Computed values

Au1 In3 in P63/mmc, on the lattice of NiIn3
functional: PBEsol
remark: doubtful
density of states within about 0.2 eV of the Fermi energy: 0.406 states/eV per atom

Al2 N6 Sc3 Y1 in C2, +2% biaxial strain in the (001) plane
functional: PBE
atomic volume: 12 Å³/atom

GeBiSbSe4 in I-4m2
functional: PBEsol
cell length a: 5.707 Å
lattice parameter c: 11.16 Å
crystallographic density D_x: 6.570 g/cm^3
mean distance to the closest neighbouring atom: 2.807 Å

O6 Si2 Zr1 in C222, +1.2% biaxial strain in the (001) plane
functional: PBE
E(ε) − E(0): 1.391 meV/atom
avg. in-plane stress (+ = tension): 1.171 GPa

Mo1 S4 W1 in Pmma, at 4 GPa
functional: PBE+D3(BJ)
computed band gap E_g: 0.5 eV
experiment: Mo1 S4 W1 (alloy, P63/mmc) at ambient pressure: band gap = 1.4 eV (photoluminescence at ambient conditions)

Hg1 Se1 Te1 Zn1 in R3m, on the lattice of CdZnSeTe
functional: PBEsol
frequency of the lowest Γ-point optical mode (negative values denote imaginary frequencies): 28.67 cm^-1

Mo1 Se4 W1, 2D slab
functional: PBE
CBM depth below vacuum: 3.7 eV

Hf2 Ni1 in Fm-3m
functional: PBEsol
remark: without LO-TO splitting
maximum zone-center phonon frequency (no LO-TO splitting): 184 cm^-1

PtRu3 in R-3m
functional: PBE
density of states within about 0.2 eV of the Fermi energy: 0.989 states/eV per atom
mean carrier speed at the Fermi energy: 5.234 10⁵ m/s

O6 Pb1 Sr1 Zr2 in P4/mmm
functional: r2SCAN
remark: doubtful
lattice parameter c: 8.309 Å

S3 Se1 W2 in Pmm2, +2% uniaxial strain along [001], other dimensions held
functional: HSE06@PBE
computed band gap E_g: 1.3 eV

Mg2 O6 Si1 Ti1 in R3
functional: r2SCAN
average electron effective mass: 2.43 mₑ

Au1 Pd3 Sn4 in C2/m
functional: PET-OMat-S (machine-learned potential)
atomic volume: 21 Å³/atom

Ge1 N4 Si1 Zn2 in Pc, +3% biaxial strain in the (010) plane, other dimensions held
functional: PBEsol
avg. in-plane stress (+ = tension): 12.38 GPa

Co3 Nb1 in Pm-3m, on the lattice of NbRu3
functional: PBEsol
K_0: 83 GPa

Ge3 Ni8 Si1 in Imm2
functional: PBE
density of states within about 0.4 eV of the Fermi energy: 0.531 states/eV per atom

Mn in Im-3m
functional: PBE
remark: not the ground state
atomic volume: 11 Å³/atom
experiment: Mn (I-43m): volume = 12.21 Å³/atom (298 K, diffraction)

Th3P4-type trihafnium tetranitride, +2% biaxial strain in the (111) plane
functional: HSE06@PBE
computed smallest valence-to-conduction band gap at the same k-point: 2.077 eV
experiment: unstrained Hf3N4 (I-43d): band gap = 1.8 eV (at an unstated temperature, by x-ray absorption and emission)

SiS2-type beryllium diiodide
functional: MACE-MPA-0+D3(BJ) (machine-learned potential)
atomic volume: 32 Å³/atom
experiment: volume = 34.29 Å³/atom (diffraction)

Mo6 Ta1 W1 in Pm, -1% biaxial strain in the (001) plane
functional: PBEsol
cell length a: 2.705 Å
cell length b: 4.414 Å
lattice parameter c: 10.42 Å
crystallographic density D_x: 12.60 g/cm^3
mean distance to the closest neighbouring atom: 2.704 Å
shortest Ta nearest-neighbour distance: 2.705 Å

Co8 Ge1 Si7 in Cm
functional: MACE-MPA-0 (machine-learned potential)
remark: without LO-TO splitting
maximum zone-center phonon frequency (no LO-TO splitting): 387 cm^-1

C11b moly disilicide
functional: PBE
frequency of the lowest Γ-point optical mode (negative values denote imaginary frequencies): 264.8 cm^-1

C2 N3 Nb3 Zr2 in R3m
functional: r2SCAN
atomic volume: 12 Å³/atom

titanium(IV) oxide-II, +0.5% uniaxial strain along [001]
functional: PET-MAD-S 1.6 (machine-learned potential)
remark: without LO-TO splitting
maximum zone-center phonon frequency (no LO-TO splitting): 797 cm^-1
experiment: unstrained TiO2 (rutile, P42/mnm): highest zone-centre phonon = 826 cm⁻¹ (Raman-active B2g mode)